Calculated properties

| crystal | symmetry | case | theory | remark | result | experimental value |
|---|---|---|---|---|---|---|
| Ni4Cu5Sn3 | P3m1 | - | PET-OMat-S (machine-learned potential) | - | bulk modulus K 136 GPa | - |
| LaY3O6 | R3 | - | PBE | - | formation energy per atom -3.5 eV/atom | - |
| Sc2Se3 (scandium(III) selenide) | Pnma | - | PBE0 | - | calculated electronic band gap 1.7 eV | Sc2Se3 (Fddd): band gap = 2.13 eV |
| Ni2SiAl | P4/mmm | - | MACE-MPA-0 (machine-learned potential) | - | bulk modulus K 181 GPa | - |
| Sb5As3 | R3m | - | PET-OMAD-S (machine-learned potential) | - | mean atomic volume 26 Å3/atom | - |
| ZrSe2 (zirconium diselenide) | - | sheet | optB88-vdW | - | calculated electronic band gap 0.6 eV | - |
| Nb2ZrHfO8 | Pmm2 | +2.25% equibiaxial strain in (001), other strain components zero | PBE | - | nearest-neighbor distance averaged over all atoms 2.070 Å; shortest Nb nearest-neighbour distance 2.056 Å; largest Nb–ligand distance in the first coordination shell 2.062 Å | - |
| SrCu2As2 | I4/mmm | - | LDA | - | calculated electronic band gap 0.0 eV | band gap = 0 eV (a metal, no gap) |
| Ga3InP4 | R3m | -1.2% strain applied along the [1-100] axis | PET-OMat-S (machine-learned potential) | - | mean atomic volume 22 Å3/atom | - |
| GeSi2C3 | P6_3mc | - | HSE06@PBE | - | calculated electronic band gap 2.6 eV | - |
| BiSb3SeTe5 | Cm | +2.4% equibiaxial strain in (010), other strain components zero | PBE+D3(BJ) | doubtful: the gap is so narrow that the bands may be crossed or inverted | calculated lowest direct band-gap energy E_dir 0.133 eV | - |
| Ge3C5 | Cm | - | optB88-vdW | - | CBM effective mass 0.44 m_e | - |
| LiNbO3-type manganese titanate | - | - | TPSS | - | largest on-site spin moment 4.009 Bohr magnetons | ordered moment = 3.9 μB (for Mn, at 2 K, by neutron diffraction) |
| FeCoB2 | I-4m2 | - | PBEsol | - | magnetization M 0.4 μ_B/atom | - |
| CsCl-type RuSc | - | - | PBEsol | - | mean atomic volume 16 Å3/atom | volume = 16.43 Å³/atom (diffraction) |
| Bi8Te9 | R-3m | +2.25% equibiaxial strain in (0001), other strain components zero | PET-MAD-S 1.6+D3(BJ) (machine-learned potential) | - | energy difference ΔE with respect to the unstrained lattice 7.915 meV per atom; average of the two in-plane principal stresses (tension taken as positive) 1.532 GPa | - |
| AlInN2 | P3m1 | - | GW (G0W0@PBE) | - | calculated lowest direct band-gap energy E_dir 1.899 eV | Al0.5In0.5N (alloy, wurtzite, P63mc): optical gap = 2.56 eV (film, sputtered on sapphire, degenerate n-type 10^20-10^21 cm-3, Burstein-Moss shifted) |
| TiZrN2O | Cm | -1.6% strain applied along the [100] axis | PBE | - | calculated electronic band gap 1.2 eV | - |
| MoWSe4 | - | sheet, isotropic in-plane strain of -2% | PBE | - | nearest-neighbor distance averaged over all atoms 2.531 Å; thickness d from the bottommost to the topmost atom 3.397 Å; shortest Se nearest-neighbour distance 2.530 Å; largest Se–ligand distance in the first coordination shell 2.534 Å | - |
| CsCl-type MgAu | - | +3.6% strain applied along the [001] axis | PBE | - | N(E) within ~0.2 eV of EF 0.287 states/eV per atom; mean carrier speed at the Fermi energy 13.36 10⁵ m/s; uniaxial stress (tension positive) 1.455 GPa | - |
| Sc4IrCuZn2 | R-3m | - | PET-MAD-S 1.6 (machine-learned potential) | - | formation energy per atom -0.6 eV/atom | - |
| Ni4Pt2PdCo | Pmmm | - | TPSS | - | mean atomic volume 12 Å3/atom | - |
| Ni6NbTa | Pmm2 | biaxial ε∥ = +1.5%, (100) plane | PBE | - | largest Ta–ligand distance in the first coordination shell 2.676 Å; εzz (z normal to the (100) plane) -1.145 % | - |
| CdSnTe2 | P4mm | - | HSEsol | - | calculated electronic band gap 0.0 eV | - |
| In2PBi | R3m | - | PBEsol | - | mean atomic volume 31 Å3/atom | - |
| SnGeSeTe | Pmn2_1 | - | rev-vdW-DF2 | - | a-axis lattice constant 4.155 Å; length of lattice vector b 11.39 Å; unit-cell parameter c 4.710 Å; density ρ 5.930 g/cm³; nearest-neighbor distance averaged over all atoms 2.776 Å | - |
| wurtzite gallium arsenide | - | - | SCAN | - | calculated electronic band gap 0.7 eV | GaAs (F-43m): band gap = 1.42 eV (300 K, bulk) |
| MnCo | P-6m2 | -1.5% uniaxial strain along [0001] | LDA | - | mean atomic volume 10 Å3/atom | - |
| SnSi3 | P-3m1 | - | PET-OMAD-S (machine-learned potential) | - | mean atomic volume 23 Å3/atom | - |
| Sn5Ge3Pb4 | P3m1 | - | PBEsol | - | density ρ 6.792 g/cm³; nearest-neighbor distance averaged over all atoms 2.763 Å; a-axis lattice constant 4.531 Å; unit-cell parameter c 22.55 Å; avg. NN distance at the Pb site (4 neighbors) 2.833 Å | - |
| Mn3Cr3Ge2 | P-6m2 | - | MACE-MPA-0 (machine-learned potential) | - | mean atomic volume 12 Å3/atom | - |
| NiTiHf2Si4 | Pm | - | LAK | doubtful: it includes the strain energy of another functional's geometry | formation energy per atom -0.4 eV/atom | - |